Simulation summary

compound; symmetry; theory; result; experiment
orthorhombic Pt3Co; Pmmn, no. 59; OFR2; magnetization M 0.75 μ_B/atom; Co0.25Pt0.75 (Pm-3m): saturation moment per atom 0.7 μB
tetragonal NiCo9Ta2; P4/mmm, no. 123; LDA; "density of states within about 0.4 eV of the Fermi energy 1.245 states/eV per atom; spin polarization near the Fermi level -28.26 %; maximum spin magnetic moment on a single atom 1.501 Bohr magnetons"; -